| crystal | space group | case | theory | remark | cell volume per atom [Å3/atom] | measured |
|---|---|---|---|---|---|---|
| Ni₄AuIn | C2/m | - | MACE-MPA-0 (machine-learned potential) | - | 13.6 | - |
| ScCoAlGa | Cmc2₁ | - | PET-OMat-S (machine-learned potential) | - | 15.7 | - |
| RuWMoO₈ | Cm | - | DFT (PBEsol) | - | 13.2 | - |
| PdBr₂ | Pa3̄ | - | DFT (r2SCAN) | - | 22.9 | PdBr2 (C2/c): volume 27.39 Å³/atom (diffraction) |
| Ti₃VB₄ | Cm | -0.75% uniaxial strain along [100] | DFT (PBEsol) | - | 9.9 | - |
| VP4 | C2/c | +1% biaxial strain in the (100) plane | PET-MAD-S 1.6 (machine-learned potential) | - | 15.9 | - |
| ScPS2 | C2/c | - | DFT (r2SCAN) | - | 19.9 | - |
| IrCu₂Al₄ | Cmmm | at 6 GPa | DFT (PBEsol) | - | 13.7 | - |
| Ni3Sb | Pm-3m | - | MS-PBEl | - | 12.6 | Ni3Sb (Pmmn): volume 13.02 Å³/atom (diffraction) |
| Hg₆TeS₅ | P31m | - | DFT (r2SCAN) | - | 27.6 | - |
| Pb₄Nb₂O₉ | P6₃/m | - | hybrid DFT (HSE06) | - | 16.1 | - |
| rhombohedral As₂Te₃ | - | - | r2SCAN+D4 | - | 28.3 | As2Te3 (C2/m): volume 28.25 Å³/atom (diffraction) |
| ZrSnS2Se2 | P3m1 | -1.2% biaxial strain in the (0001) plane | PET-MAD-S 1.6+D3(BJ) (machine-learned potential) | - | 24.0 | - |
| Zn₃STe₂ | P3m1 | +1% uniaxial strain along [1-100] | DFT (PBEsol) | - | 25.1 | - |
| ordered Ga₀.₈₇₅Al₀.₁₂₅Te₀.₃₇₅Se₀.₆₂₅ | P3m1 | at 8 GPa | r2SCAN+D3(BJ) | - | 22.7 | - |
| Ga₂SiO₅ | Pnma | - | DFT (PBEsol) | - | 11.3 | - |
| Si₇Ge₂Sn₅ | R3m | -0.8% biaxial strain in the (10-10) plane | DFT (r2SCAN) | - | 25.2 | - |
| LuAg2 | P6/mmm | - | DFT (PBEsol) | - | 20.0 | - |
| Ru | Fm-3m | +1% biaxial strain in the (111) plane | MACE-MPA-0 (machine-learned potential) | - | 14.3 | unstrained Ru (P63/mmc): volume 13.57 Å³/atom (diffraction) |
| LuAuP₂ | P4/nmm | - | HISS | - | 18.0 | - |
| NbWZr₂S₈ | P3m1 | - | HSE06+D3(BJ) | - | 19.2 | - |
| ordered Hf₀.₅Zr₀.₅ZnGa₂ | I4/mmm | +0.5% biaxial strain in the (110) plane | PET-OMat-S (machine-learned potential) | - | 16.9 | - |
| PbZn2O3 | Immm | - | DFT (PBEsol) | - | 12.5 | - |
| BaCaPH | P6₃mc | - | optB88-vdW | - | 26.9 | - |
| K₄Na₂AsBi | P6̄m2 | - | PET-MAD-S 1.6 (machine-learned potential) | - | 35.9 | - |
| Pb₃Cd₂Se₂Te₃ | Immm | - | MACE-MPA-0 (machine-learned potential) | - | 30.8 | - |
| Hf2Sn3S6Se4 | P3m1 | - | PET-MAD-S 1.6+D3(BJ) (machine-learned potential) | - | 23.9 | - |
| V₄Co | Fmmm | at 12 GPa | MACE-MPA-0 (machine-learned potential) | - | 12.0 | - |
| Hg₃SeTe₂ | I4̄m2 | at 6 GPa | DFT (PBEsol) | - | 29.6 | - |
| ordered Cd₀.₅Zn₀.₅S | P4̄m2 | +1.6% biaxial strain in the (110) plane | Stillinger-Weber (force field) | - | 22.5 | - |
| RuMoN₂ | R3̄m | - | DFT (r2SCAN) | - | 9.9 | - |
| Fe₂Cr₃O₁₂ | P2₁/c | - | LDA+U | not the ground state; doubtful: the cell isn't fully relaxed | 13.2 | - |